DFT results

Q: What does r2SCAN+U give for monoclinic BaLaTaVO₆ [Pc, No. 7]?
A: The volume is 13.3 Å³/atom.

Task: estimate the r2SCAN meta-GGA result for NaRh3Ga2 [P6/mmm].
Answer: volume 16.9 Å³/atom

Q: What does r2SCAN+rVV10 give for SrBeSi [P63/mmc]?
A: The formation energy is -0.34 eV/atom.

Q: What does r2SCAN meta-GGA give for hexagonal Y₅Ge₃ [P6₃/mcm, No. 193]?
A: The shear modulus is 56 GPa and the Young's modulus is 133 GPa.

Q: What does r2SCAN meta-GGA give for orthorhombic Al₂Si₇C₇N₂ [Pmn2₁, No. 31]?
A: The shear modulus is 183 GPa and the Young's modulus is 431 GPa.

Task: estimate the Boltzmann equation in PET-MAD, on a structure that the potential relaxed and DFT didn't result for tetragonal MgAl₂SiP₄ [I4̄2m, No. 121] (temperature: 300).
Answer: share of the lattice thermal conductivity that is tunnelling between modes at 300 K by the Boltzmann equation in a learned potential 0.42 %, share of the heat-carrying phonons' scattering that is by four-phonon collisions at 300 K by the Boltzmann equation in a learned potential 6.4 %, free path beyond which half of the heat is carried at 300 K by the Boltzmann equation in a learned potential 227.0 nm, lattice thermal conductivity along a at 300 K by the Boltzmann equation in a learned potential 46.54 W/(m K), lattice thermal conductivity along b at 300 K by the Boltzmann equation in a learned potential 46.54 W/(m K) and lattice thermal conductivity along c at 300 K by the Boltzmann equation in a learned potential 44.53 W/(m K)

Task: estimate the an optimally tuned hybrid with spin-orbit coupling result for monoclinic Ag₂Zn₂GeSiTe₆ [P2₁, No. 4].
Answer: calculated band gap 1.98 eV

In the lab, HoVO4 (I41/amd) shows a band gap of 3.79 eV (optical absorption).
Task: estimate the HSE06 hybrid DFT result for tetragonal holmium vanadate [I4₁/amd, No. 141] (remark: 4f levels left out).
Answer: calculated band gap 4.48 eV

Task: estimate the r2SCAN, from the Fermi surface result for orthorhombic MgScTe₂ [Pmma, No. 51].
Answer: mean plasma frequency 2.76 eV

Task: estimate the r2SCAN+rVV10 result for hexagonal Ba₂CuGa₃ [P6̄m2, No. 187].
Answer: bulk modulus 44 GPa

Q: What does Meep, on r2SCAN with the gap of HSE06 give for rhombohedral LaAgTi₂O₆ [R32, No. 155]?
A: The wire-grid extinction ratio at 248 nm is 24.0 dB and the wire-grid transmittance at 248 nm is 49 %.

Q: What does r2SCAN meta-GGA give for the (231) tetragonal Al₄SiTe₄ surface [I4̄, No. 82] (remark: perhaps lowered by a distortion)?
A: The surface energy is 0.54 J/m2.

Q: What does r2SCAN+U give for monoclinic Li₇V₂O₆F₃ [C2/m, No. 12]?
A: The shear modulus is 71 GPa and the Young's modulus is 172 GPa.

Q: What does r2SCAN+U with the gap of HSE06, with independent particles give for orthorhombic Nb₂VO₄ [Pnnm, No. 58] (gap: HSE06, wavelength: 292, period: 80, width: 24, height: 120)?
A: The film's refractive index n at 292 nm is 2.93 and the film's extinction coefficient k at 292 nm is 1.77.

Task: estimate the the Bethe-Salpeter equation for an X-ray absorption spectrum (on r2SCAN's bands) result for trigonal MgAl₈O₁₂(NO₃)₂ [P3̄, No. 147].
Answer: cross-section at the first peak of the N K edge by the Bethe-Salpeter equation 7.09 Mb

Task: estimate the DFT (PBEsol) result for the (010) surface of IrBeB3 [Pmn21].
Answer: surface energy 2.32 J/m2